[B1WC] rhombohedral Sc2InAlN4 (scandium indium aluminum nitride) (space group R3m, No. 160): calculated band gap = 2.0 eV
[B3LYP] orthorhombic Ca2SnS3 (calcium tin sulfide) (space group Immm, No. 71): calculated band gap = 2.5 eV
[DFT (LDA)] AuPd2Sn2Sb (space group R-3m): calculated band gap = 0.0 eV
[TM] orthorhombic Fe5Si (iron silicide) (space group Cmmm, No. 65): calculated band gap = 0.0 eV
[BLYP] monoclinic Pt-Ag-Cu compound PtAg2Cu3 (space group P2/m, No. 10), at the lattice parameters of NiAg2Cu3: calculated band gap = 0.0 eV
[HSE12s] tetragonal Sr2IrCoSi2 (strontium iridium cobalt silicide) (space group P-4m2, No. 115): calculated band gap = 0.0 eV
[evGW0@r2SCAN] monoclinic Sr2SnO4 (strontium tin oxide) (space group P21/m, No. 11), 4 GPa: calculated band gap = 4.9 eV; vs experiment: Sr2SnO4 (Cmce) at ambient pressure: optical gap 4.6 eV (roughly, at an unstated temperature, by optical absorption)
[DD-RSH-CAM] CaAuF5 (space group P-1), -0.5% biaxial strain in the (001) plane: calculated band gap = 8.9 eV